Calculated properties

Compound, Space group, Functional, Volume after relaxation with a machine-learning interatomic potential instead of DFT [Å3/atom], Formation energy from a machine-learning potential on its own relaxed structure without DFT relaxation [eV atom⁻¹], "ΔE_MLIP vs. competing phases (MLIP-relaxed, not DFT-relaxed) [meV/atom]", experiment
Pt₂Se₄Zr, No. 164, "a learned potential, on a structure that the potential relaxed and DFT didn't", 21.68, -0.612, 253, -
Ti4Cr2Sn2Ge3, Ibam, "a learned potential, on a structure that the potential relaxed and DFT didn't", 16.10, -0.373, 68, -
NbPd₃Te₃, No. 63, "a learned potential, on a structure that the potential relaxed and DFT didn't", 20.46, -0.281, 194, -
dinickel diphosphate, No. 43, "a learned potential, on a structure that the potential relaxed and DFT didn't", 10.53, -2.122, 25, Ni2P2O7 (P21/c): volume = 10.42 Å³/atom (diffraction)